DFT results

[HSE06] MgAg2SiTe4 (I-42m), -2% biaxial strain in the (100) plane: lowest optical phonon frequency at Γ (imaginary shown as negative) = 34.02 cm⁻¹
[PET-MAD-S 1.6 (machine-learned potential)] orthorhombic Cd7S4Se3 (#44): formation enthalpy = -0.80 eV atom⁻¹
[HSE06+D3] tetragonal osmium oxide OsO4 (#121), P = 2 GPa: lowest optical phonon frequency at Γ (imaginary shown as negative) = 111.3 cm⁻¹
[rev-vdW-DF2] Sn3Si5 (R3m): volume per atom = 26.1 A^3/atom
[r²SCAN] rhombohedral Mg2Zn3S3Te2 (#160): formation enthalpy = -0.96 eV atom⁻¹
[vdW-DF-cx] NbRu2Al (Fm-3m): volume per atom = 14.6 A^3/atom [experimental value: volume = 14.43 Å³/atom (diffraction)]
[PBEsol] Ta2VAlN2 (P4/nmm): volume per atom = 11.7 A^3/atom
[r²SCAN] monoclinic ScSbTi4O11 (#8): b lattice parameter = 3.695 Å, unit-cell edge length c = 9.942 Å, calculated density = 4.352 g/cm3, average distance from each atom to its closest neighbor = 1.886 Å, angle β between the conventional lattice vectors a and c = 131.9 °, shortest bond length from Sc to its first coordination sphere = 1.955 Å
[PBEsol] TiAuAl (F-43m) (remark: doubtful): average electronic part of the relative permittivity = 25.01, Tr(κL)/3 at 300 K = 24.85 W m-1 K-1, Tr(κL)/3 at 300 K with zero isotopic mass variance = 25.30 W m-1 K-1, zero-frequency electronic refractive index (directional average) = 5.001
[r²SCAN] cubic Nb-Co-Ni-Al compound NbCoNiAl (#216) (remark: without LO-TO splitting): top zone-centre optical mode = 309 cm⁻¹
[PBEsol] orthorhombic PbSi7C2Ge6 (#44): θD from the mean sound velocity = 326.0 K
[HSE06+D3] cubic SiF4 (#217), P = 2 GPa: volume per atom = 13.7 A^3/atom [experimental value: SiF4 (I-43m) at ambient pressure: volume = 15.83 Å³/atom (diffraction)]